First-principles data

When Ca2PdF6 (P4_2/mnm) is calculated with r²SCAN, the energy above hull is 69 meV/atom, the cohesive energy is 4.74 eV/atom and the density is 3.63 g/cm³.
When La6Ag2ON (P21/c) is calculated with r2SCAN+rVV10, the states at the Fermi level is 0.68 per eV per atom.
We ran r²SCAN on Cs2KAuF6 (Fm-3m) and found that its electrons per atom (filled shells, Cs 5p) is 5.9, its band centre from the valence band top (filled shells, Cs 5p) is -6.53 eV, its electrons per atom (filled shells, K 3p) is 6.0, its band centre from the valence band top (filled shells, K 3p) is -11.23 eV, its electrons per atom (filled shells, Au 5d) is 8.7 and its band centre from the valence band top (filled shells, Au 5d) is -3.52 eV.
When K2RhBr2Cl4 (I4/mmm) is calculated with r2SCAN+rVV10, the volume is 25.9 Å³/atom.
We ran r2SCAN+U on β-Mn2V2O7 (C2/m) and found that its elastic constant (C46) is 2.3 GPa.
When Y8NiSe4S3 (R-3m) is calculated with r²SCAN, the formation energy is -1.94 eV/atom.
We ran r2SCAN shifted to the HSE06 gap on KVO3 (P2_1/m) and found that its refractive index at 589 nm (at 15° from a) is 1.70, its refractive index at 589 nm (at 36° from c) is 1.85 and its refractive index at 589 nm (along b) is 1.92. In the lab, KVO3 (Pbcm) shows a refractive index of 1.842 (at 589 nm, middle principal value).
When SrCu3Sb2 (C2/m) is calculated with r²SCAN, the nearest neighbours (Cu–Cu) is 2.42 Å, the nearest neighbours (Cu–Sb) is 2.55 Å and the nearest neighbours (Sr–Sb) is 3.34 Å.
We ran r²SCAN on YIr2Ge2 (I4/mmm) and found that its bulk modulus is 166 GPa.
We ran r²SCAN on LiNbO3 (C2/m) and found that its quadrupole coupling size (Nb) is 30.6 MHz and its highest NQR line (Nb) is 5.10 MHz. When LiNbO3 (R3c) is measured, the quadrupole coupling is 22.02 MHz (for Nb, for ⁹³Nb).
When Sc8Ge3PSe4 (R-3m) is calculated with r²SCAN, the shear modulus is 56.2 GPa, the Young's modulus is 138 GPa, the Poisson ratio is 0.23, the density is 4.67 g/cm³, the hydrostatic bulk modulus is 83.6 GPa and the universal anisotropy index is 0.30.
When Ag4Zn4In (I4/mmm) is calculated with r²SCAN, the nearest neighbours (Zn–Zn) is 2.71 Å, the nearest neighbours (Ag–Zn) is 2.81 Å and the nearest neighbours (Ag–In) is 2.85 Å.
When CsAg2P2Se6 (P-1) is calculated with r2SCAN+rVV10, the volume is 27.9 Å³/atom.
When MgV2O2(BO3) (Pbam) is calculated with r2SCAN+U, the electron density of states mass is 7.6 m_e, the effective density of conduction states at 300 K is 5.3e+20 per cm³, the distance to the next conduction band of its spin is 0.00 eV, the hole mass is 22 m_e, the hole density of states mass is 16 m_e and the effective density of valence states at 300 K is 1.6e+21 per cm³.
We ran r²SCAN on Ca4Hg3Sb (I4/mmm) and found that its electrons per atom (filled shells, Hg 5d) is 10, its band centre from the Fermi level (filled shells, Hg 5d) is -7.69 eV, its electrons per atom (filled shells, Sb 5s) is 1.8, its band centre from the Fermi level (filled shells, Sb 5s) is -9.46 eV, its electrons per atom (filled shells, Sb 5p) is 4.8 and its band centre from the Fermi level (filled shells, Sb 5p) is -2.45 eV.
When AgPd2S4 (Fd-3m) is calculated with r²SCAN, the interband ε2 (0.5 eV) is 28, the interband ε2 (0.75 eV) is 9.3, the interband ε2 (1 eV) is 4.2, the interband ε2 (1.25 eV) is 9.4, the interband ε2 (1.5 eV) is 19 and the interband ε2 (2 eV) is 19.
We ran r2SCAN+U on MnWF6 (R-3) and found that its field gradient Vzz (Mn) is -0.91 ×10²¹ V/m², its field gradient's asymmetry (Mn) is 0.00, its quadrupole coupling size (Mn) is 7.25 MHz, its highest NQR line (Mn) is 2.17 MHz, its field gradient Vzz (W) is 32.1 ×10²¹ V/m² and its field gradient's asymmetry (W) is 0.00.
When Lu4NiGa12 (Im-3m) is calculated with r²SCAN, the electrons per atom (filled shells, Ga 4s) is 1.0, the band centre from the Fermi level (filled shells, Ga 4s) is -6.67 eV, the electrons per atom (filled shells, Ga 4p) is 2.0 and the band centre from the Fermi level (filled shells, Ga 4p) is -3.84 eV.
We ran r²SCAN on NbRh4Pt4 (I4/mmm) and found that its permittivity at 633 nm (ε1) is -7.3 and its permittivity at 633 nm (ε2) is 37.
We ran r2SCAN+U+rVV10 on RbCoRuCl6 (C2) and found that its electron density of states mass is 12 m_e, its effective density of conduction states at 300 K is 1e+21 per cm³, its distance to the next conduction band of its spin is 1.29 eV, its hole mass is 11 m_e, its hole density of states mass is 8.4 m_e and its effective density of valence states at 300 K is 6.1e+20 per cm³.
We ran r²SCAN on Pd3S2 (R32) and found that its states at the Fermi level per eV per atom of its element (Pd 4d) is 0.34 and its states at the Fermi level per eV per atom of its element (S 3p) is 0.30.
When Rb3La3NpO8 (R-3m) is calculated with r2SCAN+U, the nearest neighbours (Np–O) is 2.27 Å, the nearest neighbours (La–O) is 2.43 Å and the nearest neighbours (Rb–O) is 3.00 Å.
When ZrTiInAl (P4mm) is calculated with r²SCAN, the mean Bader basin volume (Zr) is 17.6 Å³, the mean Bader basin volume (Ti) is 13.8 Å³, the mean Bader basin volume (In) is 24.5 Å³ and the mean Bader basin volume (Al) is 20.2 Å³.
We ran r²SCAN on MgPd7Pt4 (P-1) and found that its states at the Fermi level per eV per atom of its element (Pd 4d) is 1.35 and its states at the Fermi level per eV per atom of its element (Pt 5d) is 1.86.